formula	method	volume per atom [Å³/atom]	experiment
NaCl-type LaSe	r2SCAN+D3(BJ)	28.0	volume 27.65 Å³/atom (diffraction)